First-principles data

BaN4WZr (Pna21) by r2SCAN meta-GGA -> heat of formation -1.21 eV per atom
Ni2Pd6Ag (I4/mmm) by r2SCAN meta-GGA -> heat of formation -0.03 eV per atom
Sb4ScTi3 (C2/m) by r2SCAN+rVV10 -> heat of formation -0.69 eV per atom
CCaN2Ti2 (P-3m1) by r2SCAN meta-GGA -> heat of formation -1.37 eV per atom
Co2GaS6Ta (R3m) by r2SCAN+rVV10 -> heat of formation -0.78 eV per atom
MgSb5 (C2/m) by r2SCAN+rVV10 -> heat of formation -0.12 eV per atom
BaMoO3 (P4/mmm) by r2SCAN+U -> heat of formation -2.64 eV per atom [experiment: BaMoO3 (cubic perovskite, Pm-3m): formation enthalpy -1228 kJ/mol, or -2.546 eV/atom (powder, 298.15 K, oxygen bomb calorimetry)]
Be3Cr3Pt3Ru4V (P4mm) by r2SCAN meta-GGA -> heat of formation -0.38 eV per atom
Al7Co2Fe5 (Cmmm) by r2SCAN meta-GGA -> heat of formation -0.29 eV per atom
RhS4V (Ima2) by r2SCAN+rVV10 -> heat of formation -0.78 eV per atom
silicon sesquitelluride (Si2Te3) (P1) by rev-vdW-DF2 -> heat of formation -0.02 eV per atom [experiment: Si2Te3 (P-31c): formation enthalpy -18.3 kcal/mol (mass spectrometry of vapour)]
Co2FeRuS5 (C2/m) by r2SCAN+rVV10 -> heat of formation -0.44 eV per atom
Ca4AuSb3 (P21/c) by r2SCAN meta-GGA -> heat of formation -1.06 eV per atom
Ag2Ge3Ti3 (P1) by r2SCAN meta-GGA -> heat of formation -0.43 eV per atom
LaLiO2 (P4/mmm) by r2SCAN meta-GGA -> heat of formation -2.91 eV per atom
Co2CrSi2V (Pmc21) by r2SCAN meta-GGA -> heat of formation -0.45 eV per atom
IMg2Sb (Cmcm) by r2SCAN+rVV10 -> heat of formation -0.68 eV per atom
SSb2Tl2 (R-3m) by r2SCAN+rVV10 -> heat of formation -0.23 eV per atom
Ti3Cu3Sb4 (R-3m) by r2SCAN+rVV10 -> heat of formation -0.30 eV per atom
strontium diiodide (SrI2) (P42/mnm) by r2SCAN meta-GGA -> heat of formation -1.94 eV per atom [experiment: SrI2 (Pbca): formation enthalpy -561.49 kJ/mol (single crystal, 298.15 K, solution calorimetry)]
MnRu3Si6 (P-4c2) by r2SCAN meta-GGA -> heat of formation -0.45 eV per atom
Mo3O8Sn2 (R3m), nonmagnetic calculation by r2SCAN+rVV10 -> heat of formation -1.91 eV per atom
WBi3 (Pmma) by r2SCAN+rVV10 -> heat of formation 0.08 eV per atom
B6C3VY5 (P3m1) by r2SCAN meta-GGA -> heat of formation -0.45 eV per atom